Calculated properties

formula & symmetry & case & functional & remark & result & experiment \\
\hline
Ga4NPAs2 & I-42m & (100) surface, 5.3 Å film & HISS & - & theoretical direct gap E$_{g}$,dir 1.058 eV & - \\
Mg$_{3}$Ga(111) & Pm-3m & 12.4 Å film & HISS & - & work function 3.81 eV & - \\
TaW$_{2}$S$_{4}$Se$_{2}$ & - & substitutional vanadium on the Ta site in a sheet, 1 in 5 & hybrid DFT (HSE06) & - & spin polarization near the Fermi level -4.02 %; maximum atom-resolved spin moment 1.169 μB & - \\
InGa$_{3}$N$_{2}$Sb$_{2}$ & C2 & point defect Cd$_{In}$, 1 in 4 & DFT (r2SCAN) & - & lattice parameter a 11.54 Å; b lattice parameter 5.395 Å; unit cell dimension c 5.544 Å; ⟨d⟩ from the doped site to its 2 NNs 2.273 Å; ΔV/V (per-atom volumes) -0.136 % & - \\
RhPtPd$_{6}$ & P4/mmm & point defect Ag$_{Pd}$ (next to 8 Pd, 2 Pt and 2 Rh), 1 in 24 & DFT-PBEsol & - & lattice parameter a 3.871 Å; unit cell dimension c 7.748 Å; ⟨d⟩ from the doped site to its 12 NNs 2.752 Å; ΔV/V (per-atom volumes) 0.407 % & - \\
BaPdNiGa(11-20) & R3m & 4.3 Å film & DFT-PBEsol & - & surface formation energy 1.03 J m-2 & - \\
WSTe & - & neutral S-on-W antisite (6-fold site) in a sheet, 36-atom cell & hybrid DFT (HSE06) & - & EA 4.11 eV & - \\
Ti4NbCN4 & I4/mmm & neutral Ti-on-Nb antisite, 50-atom cell, from the pure elements & TM & doubtful: it includes the strain energy of another functional's geometry & defect formation enthalpy ΔH$_{f}$ -1.10 eV & - \\
Cu8Sb & I4/mmm & (110) surface, 11.0 Å film & WC & doubtful: it includes the strain energy of another functional's geometry & surface formation energy 1.83 J m-2 & - \\
NaLi$_{2}$AcP$_{2}$ & P-3m1 & neutral point defect V$_{Li}$, 54-atom cell & DFT (r2SCAN) & - & mean radial displacement of the defect's first coordination shell (positive outward) -0.134 Å; max. displacement of host atoms 0.459 Å & - \\
NbV$_{3}$O$_{10}$ & P1 & - & AM05 & doubtful & average electron effective mass 1.88 m_0 & - \\
In$_{3}$NSb$_{2}$(100) & I-4m2 & 8.4 Å film & DFT-PBEsol & - & work function 4.28 eV & - \\
Heusler LiIrGa$_{2}$ & - & - & rVV10 & - & near-Fermi-level density of states (DOS, window half-width ≈ 0.4 eV) 0.410 states/eV per atom & - \\
ZrSnS$_{2}$Se$_{2}$ & C2/m & sheet, 2 layers & HSE06+D3 & - & theoretical E$_{gap}$ 0.67 eV & - \\
Nb$_{2}$Se & P4/nmm & sheet, 3 layers & DFT (LDA) & - & work function 4.23 eV & - \\
cerium diphosphide & P2$_{1}$/c & - & BEEF-vdW & - & total magnetic moment per atom 0.22 μ_B/atom & - \\
C15 NbCo$_{2}$ & Fd-3m & - & hybrid DFT (HSE06) & - & average volume per atom 12.3 Å3/atom & volume 12.95 Å³/atom (diffraction) \\
ZrNiSi(001) & I4/mmm & 12.9 Å film & DFT (r2SCAN) & - & near-Fermi-level density of states (DOS, window half-width ≈ 0.2 eV) 0.544 states/eV per atom & - \\
Hf4C3N & - & (110) film, about 11 Å thick ({100} on the underlying cubic axes) & DFT (r2SCAN) & - & work function 3.33 eV & - \\
Zr6C5O & C2/m & B substituting for C (site 1 of 3), 1 in 20 & DFT (r2SCAN) & - & lattice parameter a 5.761 Å; b lattice parameter 9.969 Å; unit cell dimension c 5.758 Å; ⟨d⟩ from the doped site to its 6 NNs 2.363 Å; ΔV/V (per-atom volumes) 0.470 % & - \\
Mg$_{3}$Y$_{2}$(110) & P4/mmm & 7.9 Å film & HSEsol & - & theoretical E$_{gap}$ 0.00 eV & - \\
Ti$_{2}$TaCo$_{3}$(001) & Imma & 11.8 Å film & PET-OMat-S (machine-learned potential) & - & surface formation energy 2.04 J m-2 & - \\
silica & Ibam & - & r²SCAN+D3(BJ)-ATM & - & theoretical max. energy gap near E$_{F}$ 6.507 eV; theoretical electronic gap between occupied and empty levels 6.507 eV & SiO2 (phase not stated): band gap 9.0 eV (300 K) \\
Ni5Ge3 & P63/mcm & Sb substituting for Ge, 1 in 12 & DFT-PBEsol & - & substitution energy E$_{sub}$ 1.08 eV & - \\